SevenNet-0 (machine-learned potential) gives FePtPdNi in Pmmm an average volume per atom of 13.5 Å^3/atom.

PET-OMat-S (machine-learned potential) predicts that cubic O₃TiY in No. 221 has an average volume per atom of 11.8 Å^3/atom. When O3TiY (Pnma) is measured, the volume is 11.47 Å³/atom (127 K, diffraction).

PET-OMat-S (machine-learned potential) predicts that RbSnBr3 in Pm-3m has an average volume per atom of 40.6 Å^3/atom.

PET-OMAD-S (machine-learned potential) predicts that rhombohedral SeSnTeZn in No. 160 has an average volume per atom of 24.3 Å^3/atom.